First-principles data

r²SCAN0 run on stannite Cu2ZnSiTe4 (I-42m), V substituting for Zn, 1 in 5 (remark: doubtful: the run may have ended in a false, metastable or unconverged electronic or spin state) finished: theoretical largest energy gap near the Fermi level = 0.977 eV, total spin moment per cell = 1 Bohr magnetons, largest on-site spin moment = 2.258 Bohr magnetons; vs lab value: undoped Cu2ZnSiTe4 (tetragonal, I-42m): band gap = 1.47 eV
PBEsol+U run on cubic CuBC4N4 (P-43m, no. 215) finished: theoretical largest energy gap near the Fermi level = 4.118 eV, theoretical HOMO-LUMO energy gap ΔE_HL = 4.118 eV
HSE06 run on CaWO4 (P2/c) finished: theoretical largest energy gap near the Fermi level = 5.085 eV, theoretical HOMO-LUMO energy gap ΔE_HL = 5.085 eV
GW (G0W0@r²SCAN) run on KCaCl3 (Cmcm), Sr substituting for Ca, 1 in 6 finished: theoretical largest energy gap near the Fermi level = 8.353 eV, theoretical HOMO-LUMO energy gap ΔE_HL = 8.353 eV
HSE06 run on ilmenite-type CaSnO3, lutetium at the calcium position, with 25% lutetium finished: theoretical largest energy gap near the Fermi level = 3.668 eV, theoretical HOMO-LUMO energy gap ΔE_HL = 0.000 eV; vs lab value: undoped CaSnO3 (R-3): band gap = 4.4 eV (powder, optical absorption)
HSE06 run on orthorhombic CuSiO3 (Pmma, no. 51), cadmium at the copper position, on 1 of 8 sublattice sites (remark: not the ground state) finished: theoretical largest energy gap near the Fermi level = 3.888 eV, theoretical HOMO-LUMO energy gap ΔE_HL = 3.888 eV, total spin moment per cell = 7 Bohr magnetons, largest on-site spin moment = 0.781 Bohr magnetons; vs lab value: undoped CuSiO3 (dehydrated dioptase, R-3): band gap = 3.52 eV (powder, 300 K, UV-VIS reflectance)
r²SCAN+rVV10+SOC run on triclinic Cd3Hg3Se2Te4 (P1, no. 1), neutral hydrogen interstitial, 24-atom supercell finished: theoretical largest energy gap near the Fermi level = 0.249 eV, theoretical HOMO-LUMO energy gap ΔE_HL = 0.000 eV
TASK run on orthorhombic scandium aluminum nitride Sc5AlN6 (Pmmm, no. 47) finished: theoretical largest energy gap near the Fermi level = 0.971 eV, theoretical HOMO-LUMO energy gap ΔE_HL = 0.971 eV
HSE06 run on trigonal indium gallium aluminum nitride InGa2Al3N6 (P31m, no. 157), tin at the gallium position, on 1 of 6 sublattice sites finished: theoretical largest energy gap near the Fermi level = 2.885 eV, theoretical HOMO-LUMO energy gap ΔE_HL = 0.000 eV
revPBE0 run on monoclinic rubidium potassium gold phosphide RbK3Au2P2 (Pm, no. 6) finished: theoretical largest energy gap near the Fermi level = 2.251 eV, theoretical HOMO-LUMO energy gap ΔE_HL = 2.251 eV
HSE06 run on CsP2H3O6 (P-1), neutral O vacancy (site 3 of 6), 24-atom cell finished: theoretical largest energy gap near the Fermi level = 5.395 eV, theoretical HOMO-LUMO energy gap ΔE_HL = 5.395 eV
r2SCAN run on trigonal beryllium zinc telluride BeZnTe2 (P3m1, no. 156) finished: theoretical largest energy gap near the Fermi level = 2.137 eV, theoretical HOMO-LUMO energy gap ΔE_HL = 2.137 eV
HSE06 run on trigonal indium aluminum arsenide InAlAs2 (P3m1, no. 156) finished: theoretical largest energy gap near the Fermi level = 1.365 eV, theoretical HOMO-LUMO energy gap ΔE_HL = 1.365 eV
PBEsol+SOC run on cubic sodium magnesium iridium hydride NaMgIrH6 (F-43m, no. 216), manganese at the iridium position, on 1 of 4 sublattice sites finished: theoretical largest energy gap near the Fermi level = 1.643 eV, theoretical HOMO-LUMO energy gap ΔE_HL = 0.000 eV
HSE06 run on zirconium sulfide ZrS2, vanadium at the zirconium position in a sheet, with 6.25% vanadium (remark: doubtful) finished: theoretical largest energy gap near the Fermi level = 1.448 eV, theoretical HOMO-LUMO energy gap ΔE_HL = 1.448 eV
HSE06 run on ilmenite-type LiNbO3 (R-3, no. 148), iridium at the lithium position, on 1 of 8 sublattice sites (remark: doubtful) finished: theoretical largest energy gap near the Fermi level = 2.349 eV; vs lab value: undoped LiNbO3 (R3c): optical gap = 3.81 eV (optical absorption)
HSE06 run on InAl7N8 (Cm) finished: theoretical largest energy gap near the Fermi level = 4.529 eV, theoretical HOMO-LUMO energy gap ΔE_HL = 4.529 eV
GW (G0W0@r²SCAN) run on ZnN4H8Cl2 (C2/m) finished: theoretical largest energy gap near the Fermi level = 7.146 eV, theoretical HOMO-LUMO energy gap ΔE_HL = 7.146 eV
r2SCAN run on monoclinic K2TeBr6 (P2_1/c, no. 14), iodine at the bromine position (site 2 of 3), on 1 of 24 sublattice sites finished: theoretical largest energy gap near the Fermi level = 2.414 eV, theoretical HOMO-LUMO energy gap ΔE_HL = 2.414 eV; vs lab value: undoped K2TeBr6 (P21/c): optical gap = 2.17 eV (optical)
HSE06 run on monoclinic cesium actinium yttrium sulfide Cs2AcYS4 (P2/m, no. 10), arsenic at the sulfur position (next to 2 Ac and 1 Y), on 1 of 16 sublattice sites finished: theoretical largest energy gap near the Fermi level = 1.247 eV, theoretical HOMO-LUMO energy gap ΔE_HL = 1.168 eV, total spin moment per cell = 1 Bohr magnetons, largest on-site spin moment = 0.348 Bohr magnetons
HSEsol run on tetragonal strontium zirconium titanium oxide Sr2ZrTiO6 (I4/m, no. 87), neutral missing oxygen atom (4-fold site), 30-atom supercell (remark: doubtful: the moment doesn't fit the electron count, so bands are partly filled on this k-mesh) finished: theoretical largest energy gap near the Fermi level = 2.282 eV, theoretical HOMO-LUMO energy gap ΔE_HL = 0.000 eV, total spin moment per cell = 1.495 Bohr magnetons, largest on-site spin moment = 0.355 Bohr magnetons
r2SCAN run on zircon-type BiVO4 finished: theoretical largest energy gap near the Fermi level = 2.844 eV, theoretical HOMO-LUMO energy gap ΔE_HL = 2.844 eV
PBEsol run on InGa3Al2Sb6 (C2) finished: theoretical largest energy gap near the Fermi level = 0.316 eV, theoretical HOMO-LUMO energy gap ΔE_HL = 0.316 eV
MGGAC run on orthorhombic LiB6C (Amm2, no. 38) finished: theoretical largest energy gap near the Fermi level = 1.739 eV, theoretical HOMO-LUMO energy gap ΔE_HL = 1.739 eV
HSE06 run on orthorhombic In3Al2P3As2 (Imm2, no. 44) finished: theoretical largest energy gap near the Fermi level = 1.587 eV, theoretical HOMO-LUMO energy gap ΔE_HL = 1.587 eV
HSE06 run on tetragonal potassium zinc fluoride K3Zn2F7 (I4/mmm, no. 139) finished: theoretical largest energy gap near the Fermi level = 6.540 eV, theoretical HOMO-LUMO energy gap ΔE_HL = 6.540 eV
HSE06 run on monoclinic silver tin telluride Ag2SnTe3 (Cc, no. 9) finished: theoretical largest energy gap near the Fermi level = 0.462 eV, theoretical HOMO-LUMO energy gap ΔE_HL = 0.451 eV; vs lab value: Ag2SnTe3 (phase not stated): band gap = 0.08 eV (thermal gap, transport)
r2SCAN run on monoclinic In8Te3Se3S2 (Pm, no. 6) finished: theoretical largest energy gap near the Fermi level = 0.830 eV, theoretical HOMO-LUMO energy gap ΔE_HL = 0.830 eV
r²SCANh run on monoclinic SnGe7Se8 (Pm, no. 6), neutral missing selenium atom (site 5 of 8), 32-atom supercell finished: theoretical largest energy gap near the Fermi level = 0.918 eV, theoretical HOMO-LUMO energy gap ΔE_HL = 0.918 eV
r2SCAN run on orthorhombic strontium scandium oxide SrSc2O4 (Cmcm, no. 63) finished: theoretical largest energy gap near the Fermi level = 3.318 eV, theoretical HOMO-LUMO energy gap ΔE_HL = 3.318 eV
DD-RSH-CAM run on cubic Ba2SrSeO6 (Fm-3m, no. 225), bromine at the oxygen position, on 1 of 24 sublattice sites (remark: doubtful) finished: theoretical largest energy gap near the Fermi level = 2.857 eV
OFR2 run on Ga4PAs3 (Pm) finished: theoretical largest energy gap near the Fermi level = 0.900 eV, theoretical HOMO-LUMO energy gap ΔE_HL = 0.900 eV; vs lab value: Ga4PAs3 (alloy, F-43m): band gap = 1.72 eV (film, photoluminescence)